According to r²SCAN, Ga2AlN3 (space group P3m1, #156) (ordered P3m1 structure with 17% unlike-atom pairs) has a mean atomic volume of 11 Å³ per atom. According to GGA-PBEsol, HfRuN2 (space group P-6m2) has a DOS within ~0.2 eV of EF of 1.051 states/eV per atom and a mean carrier speed at the Fermi energy of 2.121 10⁵ m/s. According to MACE-MPA-0 (machine-learned potential), W3Mo3Co7 (space group R3m, #160) has a Hill shear modulus of 101.9 GPa, an E_VRH of 268.4 GPa, an elastic tensor component C11 of 389.7 GPa, an elastic tensor component C12 of 167.6 GPa, an elastic tensor component C13 of 167.3 GPa and an elastic tensor component C33 of 426.8 GPa. At the WC level, Co3Sn2S2 (space group R-3m, #166) (non-spin-polarized) shows a DOS within ~0.4 eV of EF of 0.574 states/eV per atom. At the MACE-MPA-0 (machine-learned potential) level, K2Zn3N2Te (space group P6/mmm) shows a lowest zone-center optical phonon frequency (negative if imaginary) of -49.33 cm⁻¹. At the PBEsol+SOC level, diamond cubic tin shows a DOS within ~0.2 eV of EF of 0.082 states/eV per atom. At the GGA-PBE level, ordered Zr0.25Ti0.75Si (space group Pmm2, #25) shows a DOS within ~0.2 eV of EF of 0.472 states/eV per atom. According to GGA-PBE, CuO (copper(II) oxide) (space group P42/mmc, #131) (uniaxial [001] strain of -0.75%) has a DOS within ~0.2 eV of EF of 0.557 states/eV per atom, a mean carrier speed at the Fermi energy of 2.962 10⁵ m/s, an energy relative to the unstrained structure of 0.680 meV per atom and a longitudinal stress in uniaxial tension (+) or compression (−) of -1.721 GPa. At the GGA-PBEsol level, In2O3 (indium sesquioxide) (space group C2/m, #12) (uniaxial [001] strain of -0.5%) shows a longest In–neighbour distance in the first coordination sphere of 2.299 Å and an average lateral strain of 0.187 %. At the PET-OMat-S (machine-learned potential) level, Ag3Co3Sn2 (space group R-3m, #166) shows an elastic tensor component C44 of 16.61 GPa. According to GGA-PBEsol, SiGe2N4 (space group P21/m, #11) ((010) plane strained biaxially by +2%) has an a of 8.036 Å, a b-axis length of 2.998 Å, a unit cell dimension c of 8.069 Å, a density ρ of 4.506 g cm⁻³, a mean nearest-neighbour (NN) spacing of 1.793 Å and a shortest Ge–X distance (X in the first shell) of 1.836 Å. At the PET-OMAD-S (machine-learned potential) level, ordered In0.5Ga0.25Al0.25As (space group Pm, #6) shows a mean atomic volume of 25 Å³ per atom. At the Buckingham (force field) level, rutile titania (space group P42/mnm, #136) (uniaxial [110] strain of +3%) shows an energy relative to the unstrained structure of 11.85 meV per atom and a longitudinal stress in uniaxial tension (+) or compression (−) of 12.10 GPa. According to GGA-PBE, HfSnSe4 (space group R-3m, #166) has a DOS within ~0.2 eV of EF of 0.371 states/eV per atom. At the GGA-PBE level, CuTaO3 (space group Cmcm, #63) (remark: doubtful) shows a hole effective mass (harmonic mean over directions) of 1.429 mₑ, a speed of sound (longitudinal, polycrystalline) of 3.450 km/s, a vt (polycrystal) of 1.587 km/s and a θD^el of 208.4 K. According to revPBE, ordered Mg0.625Zn0.375Se0.75Te0.25 (space group P1, #1) (ordered P1 structure with 58% unlike-atom pairs) has a calculated minimum direct energy gap of 1.827 eV. According to SCAN, ordered Ge0.5Si0.5C (space group P3m1, #156) (remark: doubtful: it includes the strain energy of another functional's geometry) has a ΔHf of 0.7 eV/atom. At the revTPSS level, an atomically thin sheet of GeSe2 (germanium diselenide) (in-plane strain: +0.8%, biaxial) shows a work function of 5.7 eV. According to GGA-PBE, Au (gold) (space group Fm-3m, #225) has a vt (polycrystal) of 1.049 km/s and a θD^el of 135.0 K. In experiments on it, the transverse speed of sound is 1.19 km/s (polycrystal) and the Debye temperature is 170 K (3-layer polytype, calorimetric, Debye curve fitted where Cm = half of 3R). At the GGA-PBEsol level, Sr3P4 (space group Fdd2, #43) (uniaxial [001] strain of +4.5%) shows an a of 14.06 Å, a b-axis length of 16.99 Å, a unit cell dimension c of 6.054 Å, a density ρ of 3.553 g cm⁻³, a mean nearest-neighbour (NN) spacing of 2.576 Å and a shortest P–X distance (X in the first shell) of 2.237 Å. Experiment gives Sr3P4 (Fdd2) a = 14.3, b = 17.372, c = 5.839 Å (diffraction, on the paper's own axes). At the TPSS level, hcp La (space group P63/mmc) (+1.6% biaxial strain in the (0001) plane, other dimensions held) shows a calculated band-gap energy of 0.0 eV. In the lab, unstrained La (fcc, Fm-3m) shows a band gap of 0 eV (a metal, no gap). At the GGA-PBE level, LiAgH2 (space group R-3m) shows a calculated band-gap energy of 0.3 eV. According to PBE0, La2YLuO6 (space group P3m1, #156) has a calculated minimum direct energy gap of 5.920 eV. According to GGA-PBE, an atomically thin sheet of BN (boron nitride) has a CBM depth below vacuum of 1.3 eV. At the GGA-PBEsol level, Sc2InAlN4 (space group I-4m2) (+0.8% biaxial strain in the (100) plane) shows a lowest zone-center optical phonon frequency (negative if imaginary) of -150.7 cm⁻¹, an average ε∞ of 8.656 and a zero-frequency electronic refractive index (directional average) of 2.942. According to r²SCAN, Hg2Mg3S4Se (space group R3m) has a calculated band-gap energy of 0.6 eV. At the GGA-PBE level, ScNbO4 (scandium niobate) (space group P-4m2, #115) shows an a of 3.511 Å, a unit cell dimension c of 5.253 Å, a density ρ of 5.176 g cm⁻³, a mean nearest-neighbour (NN) spacing of 2.011 Å, a shortest Sc–X distance (X in the first shell) of 2.051 Å and a longest Sc–neighbour distance in the first coordination sphere of 2.051 Å. According to GGA-PBE, La2ScAlO6 (space group P4/mmm) (on the lattice of Y2ScAlO6) has a mean nearest-neighbour (NN) spacing of 2.052 Å and a ⟨d⟩ from the La site to its 12 NNs of 2.741 Å. At the SCAN level, Ti2Sn (space group P63/mmc, #194) (pressure: 2.5 GPa) (remark: doubtful) shows a DOS within ~0.2 eV of EF of 0.422 states/eV per atom. According to r²SCAN, VCuBr2F (space group P2/m, #10) has a magnetization M of 0.0 Bohr magnetons per atom. At the HSE level, ZrSi3O8 (space group P3m1, #156) shows a calculated band-gap energy of 6.1 eV. According to optB88-vdW, TiMoS4 (space group Cm, #8) has a ΔHf of -1.2 eV/atom.